[HSE06] KCu₃S₂ (potassium copper sulfide) (P3̄m1): calculated lowest direct bandgap = 2.83 eV, density = 3.26 g/cm^3, energy relative to competing phases = -57 meV/atom [lab value: KCu3S2 (CsAg3S2 type, C2/m): density = 4.46 g/cm³ (X-ray density, X-ray diffraction); KCu3S2 (C2/m): band gap = 1.46 eV (powder, UV-vis absorption)]
[PBEsol] V3IrB4 (I-4m2): ρph(300 K) along the most conductive axis = 36.73 μΩ-cm, resistivity anisotropy ρ_max/ρ_min = 1.56, phonon contribution to the electrical resistivity at 77 K (Ziman formula) = 7.18 μΩ-cm, temperature coefficient of the phonon-limited resistivity at 300 K = 0.38 % per K, electron momentum relaxation time at 300 K (Drude model) = 8.2 fs, unscreened plasma energy ħω_p calculated with the PBEsol functional = 3.77 eV